Ba3GeS4 (Pm-3m) / PBE / calculated band gap 1.24 eV
Al$_{3}$PAs$_{2}$ (Imm2), +1% uniaxial strain along [100] / PBEsol0 / calculated band gap 2.79 eV
Al2AsSb (R3m), -1% biaxial strain in the (11-20) plane / PBE0 / calculated band gap 1.71 eV
zinc-blende ZnS (F-43m), +1% biaxial strain in the (001) plane / HSE06@PBE / calculated band gap 3.31 eV; vs experiment: unstrained ZnS (β, zincblende, F-43m): band gap 3.84 eV
zinc-blende AlAs (F-43m) / LDA+SOC / calculated band gap 1.25 eV; vs experiment: band gap 2.2 eV (zinc blende, 300 K)
ordered Na$_{0.25}$Rb$_{0.75}$H (C2) / rSCAN / calculated band gap 3.21 eV
zinc metasilicate (R32), +2.4% uniaxial strain along [0001] / HSE06@PBE / calculated band gap 4.78 eV
ordered Sn$_{0.75}$Si$_{0.25}$C (P$\bar{4}$3m), -0.8% biaxial strain in the (001) plane / HSE06@PBE / calculated band gap 2.31 eV
cubic perovskite lead titanate, started as Pmmm / PBE0 / calculated band gap 3.46 eV
AlGaAsSb (R3m), +1.6% biaxial strain in the (0001) plane / PBE+D3 / calculated band gap 0.00 eV
BaPbTi2O6 (Amm2) / AM05 / calculated band gap 2.24 eV
InGaAlAs3 (P3m1), +3.6% shear strain between [0001] and [11-20] / HSE06@PBE / calculated band gap 0.85 eV
TiSiC$_{2}$ (P6$_{3}$mc), +3% uniaxial strain along [0001], other dimensions held / LAK / calculated band gap 1.54 eV
In5SbAs4 (R3m) / HSEsol / calculated band gap 0.00 eV
wurtzite gallium nitride (P6$_{3}$mc), +3% biaxial strain in the (11-20) plane, other dimensions held / PBE+D3(BJ) / calculated band gap 1.32 eV; vs experiment: unstrained GaN (2H, P63mc): band gap 3.4 eV
GaInSc$_{3}$N$_{5}$ (I4mm) / PBEsol / calculated band gap 0.36 eV
GeSSe, 2D slab, on the lattice of PtSSe / PBE / calculated band gap 0.21 eV
IrPtGe (F$\bar{4}$3m) / PBEsol / calculated band gap 0.00 eV
CoLi$_{2}$Cl$_{4}$ (Cmmm), -3% biaxial strain in the (001) plane / PBE / calculated band gap 0.42 eV
Mo2Se3Te (P3m1) / HSE06@PBE / calculated band gap 1.15 eV; vs experiment: Mo2Se3Te (alloy, P63/mmc): optical gap 1.42 eV (1 layer, photoluminescence peak)
A15 Cr$_{3}$Ge, +1% biaxial strain in the (001) plane / PBEsol / calculated band gap 0.00 eV; vs experiment: unstrained Cr3Ge (A15, Pm-3n): band gap 0 eV (a metal, no gap)
Ca$_{5}$OSe$_{4}$ (I4/mmm), at 8 GPa / optB88-vdW / calculated band gap 1.69 eV
Hf2ZrTiN4 (Cm) / PBE / calculated band gap 0.00 eV
cadmium titanate (Imma) / LDA / calculated band gap 1.93 eV; vs experiment: CdTiO3 (phase not stated): band gap 2.8 eV